barium palladium oxide (Ba4PdO6) (R-3c) | HSE06 | maximum directional lattice thermal conductivity κ_lat at T = 300 K (BTE with HSE06 force constants) 3.08 W/(m·K)
monticellite (CaMgSiO4), temperature: 300 | HSE06 | maximum directional lattice thermal conductivity κ_lat at T = 300 K (BTE with HSE06 force constants) 6.75 W/(m·K) | HSE06-BTE average κ_lat at 300 K with no isotope scattering 6.05 W/(m·K) | τ_4ph⁻¹/τ_tot⁻¹ for heat-carrying phonons at T = 300 K (HSE06, Boltzmann equation) 6.0 % | phonon MFP at 50% of cumulative κ_L at 300 K from the HSE06 Boltzmann transport equation 22.6 nm | κ_L along a at 300 K (HSE06, BTE) 4.42 W/(m·K) | BTE-calculated LTC along the b axis at 300 K using HSE06 6.73 W/(m·K); vs measured: thermal conductivity 3.31 W/(m K) (polycrystal, 98.3% dense, 308 K, steady state on a machined disk)
CdInSbTe (Pmn21), temperature: 300 | HSE06 | maximum directional lattice thermal conductivity κ_lat at T = 300 K (BTE with HSE06 force constants) 6.06 W/(m·K) | HSE06-BTE average κ_lat at 300 K with no isotope scattering 5.68 W/(m·K) | τ_4ph⁻¹/τ_tot⁻¹ for heat-carrying phonons at T = 300 K (HSE06, Boltzmann equation) 16.8 % | phonon MFP at 50% of cumulative κ_L at 300 K from the HSE06 Boltzmann transport equation 185.6 nm | κ_L along a at 300 K (HSE06, BTE) 6.06 W/(m·K) | BTE-calculated LTC along the b axis at 300 K using HSE06 5.09 W/(m·K)
Al2SnTe (I-42d) | HSE06 | maximum directional lattice thermal conductivity κ_lat at T = 300 K (BTE with HSE06 force constants) 19.06 W/(m·K)
lead magnesium oxide (Pb2MgO5) (Cmcm), temperature: 300 | HSE06 | maximum directional lattice thermal conductivity κ_lat at T = 300 K (BTE with HSE06 force constants) 6.62 W/(m·K) | HSE06-BTE average κ_lat at 300 K with no isotope scattering 5.73 W/(m·K) | τ_4ph⁻¹/τ_tot⁻¹ for heat-carrying phonons at T = 300 K (HSE06, Boltzmann equation) 10.1 % | phonon MFP at 50% of cumulative κ_L at 300 K from the HSE06 Boltzmann transport equation 66.7 nm | κ_L along a at 300 K (HSE06, BTE) 6.03 W/(m·K) | BTE-calculated LTC along the b axis at 300 K using HSE06 4.53 W/(m·K)
beta-Ga2Se3 (Cc) | HSE06 | maximum directional lattice thermal conductivity κ_lat at T = 300 K (BTE with HSE06 force constants) 6.32 W/(m·K) | HSE06 gain in phonon thermal conductivity at 300 K on removing isotope scattering 1.94 %
calcium manganese oxide (Ca2Mn3O8) (C2/m), temperature: 300 | HSE06 (remark: without scattering by spins) | maximum directional lattice thermal conductivity κ_lat at T = 300 K (BTE with HSE06 force constants) 20.51 W/(m·K) | HSE06-BTE average κ_lat at 300 K with no isotope scattering 16.62 W/(m·K) | κ_L along a at 300 K (HSE06, BTE) 12.35 W/(m·K) | BTE-calculated LTC along the b axis at 300 K using HSE06 17.20 W/(m·K) | BTE-predicted c-direction phonon thermal conductivity κ_ph at 300 K in HSE06 20.44 W/(m·K)
LiCrP2O7 (C2), temperature: 300 | HSE06 (remark: without scattering by spins) | maximum directional lattice thermal conductivity κ_lat at T = 300 K (BTE with HSE06 force constants) 5.54 W/(m·K) | HSE06-BTE average κ_lat at 300 K with no isotope scattering 4.23 W/(m·K) | κ_L along a at 300 K (HSE06, BTE) 4.52 W/(m·K) | BTE-calculated LTC along the b axis at 300 K using HSE06 2.98 W/(m·K) | BTE-predicted c-direction phonon thermal conductivity κ_ph at 300 K in HSE06 5.41 W/(m·K)